Computed values

crystal & symmetry & system & method & remark & result & observed \\
\hline
Cd$_2$ScIn$_3$O$_8$ & R$\bar{3}$m, #166 & - & r²SCAN & - & hole mass (harmonic mean over directions) 1.388 m_e; highest zone-centre vibration of the computed cell 608.4 cm⁻¹; energy of mixing from CdIn2O4 and CdSc2O4 in the Fd-3m structure 17.35 meV/atom & - \\
Mg2V2O7 & P-1 & +0.8% uniaxial strain along [100] & MACE-MPA-0 (machine-learned potential) & - & volume 12.9 Å³/atom & unstrained Mg2V2O7 (P-1): volume 12.13 Å³/atom (diffraction) \\
Cu2SiS2Te & Imm2 & at 12 GPa & PBEsol & - & calculated smallest direct gap 0.942 eV & - \\
Hf$_2$CuPdAl$_2$ & C2/m, #12 & - & r²SCAN & - & mean distance from the Hf site to its 16 nearest neighbours 3.063 Å & - \\
NaAsS$_2$ & C2/c, #15 & - & r²SCAN & - & electron effective mass 0.40 m_e & - \\
cadmium orthosilicate (Cd$_2$SiO$_4$) & I$\bar{4}$2d, #122 & - & CAM-B3LYP+SOC & - & calculated smallest direct gap 6.468 eV & - \\
Ba$_3$Sr$_2$CaF$_6$ & C2/m, #12 & - & SevenNet-l3i5 (machine-learned potential) & doubtful: it relaxed to a cell whose proportions differ from the given one's by over 8% & formation energy -2.89 eV/atom & - \\
ordered CdS$_{0.4}$Se$_{0.6}$ & R3m, #160 & +0.5% biaxial strain in the (0001) plane & HSE06 & without LO-TO splitting & highest zone-center phonon 288 cm-1 & - \\
Ti$_2$NiH$_2$ & I4/mmm, #139 & - & PBEsol & - & lowest optical phonon at the zone centre (negative if imaginary) 184.5 cm⁻¹ & - \\
PS & C2/c, #15 & at 1 GPa & PET-MAD-S 1.6+D3(BJ) (machine-learned potential) & doubtful: it relaxed to a cell whose proportions differ from the given one's by over 8% & lowest optical phonon at the zone centre (negative if imaginary) 19.45 cm⁻¹ & - \\
Mn$_2$CoIn & F$\bar{4}$3m, #216 & -0.5% biaxial strain in the (111) plane & CHGNet 0.3.0 (machine-learned potential) & not the ground state; without LO-TO splitting & highest zone-center phonon 203 cm-1 & - \\
In3IrAu2 & P4/mmm & - & PBEsol & - & formation energy -0.06 eV/atom & - \\
Ge$_3$Si$_6$C & Cm, #8 & -3% uniaxial strain along [001] & MACE-MPA-0 (machine-learned potential) & without LO-TO splitting & highest zone-center phonon 499 cm-1 & - \\
Heusler Co2MnSb & Fm-3m & - & r²SCAN+rVV10 & - & volume 13.2 Å³/atom & - \\
Hf2N2S & P-3m1 & - & PET-OMAD-S (machine-learned potential) & - & formation energy -1.88 eV/atom & - \\
Ba2La4SO7 & R3m & +4.5% biaxial strain in the (0001) plane & LDA (VWN) & - & calculated band gap 3.16 eV & - \\